Formula	Space group	Case	Method	Remark	Result	lab value
As2BiCa3P	P-6m2	-	MACE-MPA-0 (machine-learned potential)	-	volume 35.9 Å³/atom	-
SiO2 (silicon(IV) oxide)	P6222	+1.5% uniaxial deformation along [1-100]	MACE-MPA-0 (machine-learned potential)	-	volume 14.1 Å³/atom	unstrained SiO2 (P6222): volume = 13.23 Å³/atom (diffraction)
Hf3ZrCN3	R3m	+1% uniaxial strain along [0001]	PBEsol	-	computed band gap 0.00 eV	-
4H hexagonal metallic silver	-	initial space group P63/mmc	revTPSS	doubtful: it includes the strain energy of another functional's geometry	energy relative to the R-3m structure -1.46 meV/atom	-
Mo3NbS8	P-6m2	+0.75% uniaxial deformation along [0001]	PBE+D3(BJ)	-	lattice constant a 3.185 Å; lattice constant c 24.15 Å; density 4.988 g/cm³; mean distance to the nearest neighbour 2.416 Å; shortest distance from S to its first shell of neighbours 2.406 Å; longest distance from S to its first shell of neighbours 2.442 Å	-
Ga4NP3	R3m	-	PET-MAD-S 1.6 (machine-learned potential)	-	shear modulus (Hill average) 54.80 GPa; Young's modulus (Hill average) 137.8 GPa; elastic constant C11 168.1 GPa; elastic constant C12 62.17 GPa; elastic constant C13 45.22 GPa; elastic constant C33 209.3 GPa	-
O5TaV	P2/m	+2% equibiaxial strain in (001)	PBEsol	-	longest distance from O to its first shell of neighbours 1.961 Å; strain normal to the (001) plane -0.769 %	-
Al5Co2MnPtAu	Pm	-	PBEsol	-	volume 13.0 Å³/atom	-
elemental silicon-XII	-	-	PBE	-	density 2.551 g/cm³; mean distance to the nearest neighbour 2.370 Å; lattice constant a 9.454 Å; lattice constant c 5.669 Å; shortest distance from Si to another atom 2.365 Å	Si (cubic, Fd-3m): density = 2.33 g/cm³ (298 K)
MgNi4S8	R-3m	-	PBE	-	volume 18.2 Å³/atom	-
CHfNTi	P4/mmm	+0.75% equibiaxial strain in (001)	PBE	-	lattice constant a 3.161 Å; lattice constant c 4.479 Å; density 9.363 g/cm³; mean distance to the nearest neighbour 2.235 Å; shortest distance from Ti to its first shell of neighbours 2.235 Å; longest distance from Ti to its first shell of neighbours 2.240 Å	-
Mn2O6PbZr	R3	-	LDA	-	volume 11.3 Å³/atom	-
Hf3O8Sn	Pmm2	-2% uniaxial deformation along [100]	PET-OMAD-S (machine-learned potential)	-	energy relative to the unstrained cell 2.991 meV/atom; uniaxial stress, positive in tension -4.440 GPa	-
C4Ge4Si5Sn3	P3m1	-	r²SCAN	-	volume 17.7 Å³/atom	-
CdAs2O6 (cadmium metaarsenate)	P-31m	+1.5% equibiaxial strain in (0001)	PBEsol	-	lowest optical phonon at the zone centre (negative if imaginary) 127.8 cm⁻¹; mean electronic relative permittivity 4.319; long-wavelength refractive index (mean over directions) 2.078; birefringence (extraordinary less ordinary index) -0.183	-
Ta2O5 (tantalum(V) oxide)	Pmm2	-	PBEsol	-	mean electron mass 0.57 m_e	-
AlGaN2	P3m1	-2.25% [11-20] uniaxial strain, lateral dimensions fixed	PBE	-	computed smallest direct gap 3.080 eV	-
Zr8Al2C3N3	P-3m1	-	MACE-MPA-0 (machine-learned potential)	-	bulk modulus 170 GPa	-
Bi4Se3Te3	-	two-dimensional crystal	GLLB-SC	-	computed smallest direct gap 2.078 eV	-
GaSb2Tl	P-4m2	-	vdW-DF-cx	-	volume 33.6 Å³/atom	-
rock-salt HfN	Fm-3m	-	SevenNet-l3i5 (machine-learned potential)	-	volume 11.7 Å³/atom	volume = 11.53 Å³/atom (diffraction)
2H-carborundum	-	+0.5% uniaxial deformation along [0001]	GW (G0W0 from PBE)	-	computed smallest direct gap 4.936 eV	unstrained SiC (3C, F-43m): smallest direct gap = 6.0 eV (298 K)
GeN8Si2Sn3	Pm	+1.5% equibiaxial strain in (100)	PBE0@PBE	-	computed band gap 3.16 eV	-
C3Si5	P3m1	-	PW91	doubtful: it includes the strain energy of another functional's geometry	energy of formation 0.24 eV/atom	-
Zr4AlC3	P63/mmc	-	MACE-MPA-0 (machine-learned potential)	-	bulk modulus 188 GPa	-
K2CaC2O6	R-3m	+4.5% uniaxial strain along [1-100], other dimensions held	HSE06@PBE	-	computed smallest direct gap 6.301 eV	-
GdLuTe2	R-3m	-	PET-OMat-S (machine-learned potential)	-	lowest optical phonon at the zone centre (negative if imaginary) 67.80 cm⁻¹	-
V2O5 (vanadia)	-	two-dimensional crystal, uniaxial strain of +3% parallel to the shortest primitive vector	PET-OMAD-S (machine-learned potential)	-	energy relative to the unstrained cell 5.348 meV/atom; uniaxial stress, positive in tension 2.071 N/m	-
CoTa2	I4/mcm	-	PBEsol	-	density 15.48 g/cm³; mean distance to the nearest neighbour 2.543 Å; lattice constant a 6.059 Å; lattice constant c 4.920 Å; mean distance from the Co site to its 10 nearest neighbours 2.560 Å	a = 6.116, c = 4.969 Å (diffraction)
Br4MoN2Si	Amm2	-	rev-vdW-DF2	-	volume 31.0 Å³/atom	-
KMgSb	P4/nmm	(001) biaxial strain, ε∥ = -4.5%, ε⊥ = 0	PBEsol	doubtful: the result may have an error that comes from the set-up or the analysis	mean electron mass 0.31 m_e	-
TiTe2 (titanium(IV) telluride)	-	two-dimensional crystal	PBE	-	lattice constant a 3.750 Å; mean distance to the nearest neighbour 2.781 Å; height between the outermost atoms 3.491 Å; shortest distance from Te to its first shell of neighbours 2.781 Å; longest distance from Te to its first shell of neighbours 2.781 Å	-